{"formula": "Ga4InAl3Sb8", "sg": "P1, no. 1", "xc": "DFT-PBEsol", "average distance from Al to its 4 nearest neighbors [Å]": 2.669}
{"formula": "AuCuAl4", "sg": "Cmme", "case": "(110) surface, 4.4 Å film", "xc": "DFT-r2SCAN", "WF [eV]": 4.66}
{"formula": "Sn2GeSi", "sg": "P3m1, no. 156", "case": "neutral germanium-on-silicon antisite (Ge(Si)), 36-atom supercell", "xc": "DFT (LDA)", "D(E) averaged from about 0.4 eV below to about 0.4 eV above E_F [states/eV per atom]": 0.254}
{"formula": "Hf3TiSe8", "sg": "P2/m", "case": "neutral Hf vacancy (site 3 of 3), 24-atom cell, from the pure elements", "xc": "SevenNet-l3i5+D3(BJ) (machine-learned potential)", "formation enthalpy [eV]": 6.94}
{"formula": "HfO2(001)", "sg": "Pbca, no. 61", "case": "5.1 Å thick", "experimental value": "HfO2 (phase not stated): electron affinity 2.5 eV", "xc": "DFT-PBEsol", "CBM depth below vacuum [eV]": 4.15}
{"formula": "rock-salt PbSe", "sg": "Fm-3m", "case": "(110) surface, 13.1 Å film", "xc": "DFT-PBE", "remark": "doubtful: it includes the strain energy of another functional's geometry", "γ_surf [J m⁻²]": 0.30}
{"formula": "ZnCdSe2", "sg": "R3m, no. 160", "case": "neutral missing selenium atom (v(Se)) (next to 3 Cd and 1 Zn), +2% equibiaxial strain in (0001) ∥ cubic {111}, supercell size: 28 atoms", "xc": "DFT-PBEsol", "mean radial shift ⟨Δr⟩ of the defect's first neighbours (negative if inward) [Å]": -0.351, "displacement d_max of the most displaced host atom [Å]": 0.661}
{"formula": "Mo3Sn", "case": "(0001) film, about 9 Å thick, with Ga for the outermost Sn", "xc": "DFT (LDA)", "WF [eV]": 5.10}
{"formula": "Ga6P5As", "sg": "Cm, no. 8", "case": "neutral missing gallium atom (v(Ga)) (site 3 of 6), 36-atom supercell", "xc": "HSE03", "remark": "doubtful", "total magnetic moment per cell [μB]": 1}
{"formula": "ZnMgY4Se8", "sg": "F-43m, no. 216", "xc": "DFT-PBE", "harmonic mean of the directional hole effective masses [m₀]": 0.415, "VRH shear modulus G [GPa]": 20.90, "Young's modulus E in the Hill approximation [GPa]": 55.46, "Γ-point frequency of the computational cell's topmost phonon branch [1/cm]": 245.5, "mixing energy relative to Y2ZnSe4 and Y2MgSe4 in the Fd-3m structure [meV atom⁻¹]": 1.233, "Hill-averaged Poisson ratio": 0.327}
{"formula": "GeBi2S2Te2", "sg": "R-3m", "xc": "DFT (LDA)", "ΔH_f [eV atom⁻¹]": -0.09}
{"formula": "Mo", "sg": "Im-3m", "case": "(001) surface, 9.4 Å film", "experimental value": "Mo (Im-3m): mean surface energy 3 J/m²", "xc": "RPBE", "remark": "doubtful: it includes the strain energy of another functional's geometry", "γ_surf [J m⁻²]": 3.07}